Calculated properties

magnesium silicon nitride in R-3m, no. 166; DFT-r2SCAN; lattice constant a: 2.826 Å; lattice constant c: 14.52 Å; vs lab value: a = 2.838, c = 14.558 Å (powder)
O7 Sc1 Si2 Y1 in C2, no. 5, bismuth-for-silicon substitution (BiSi), substitution level 1/6; DFT (LDA) (remark: doubtful: it includes the strain energy of another functional's geometry); substitution energy: 8.2 eV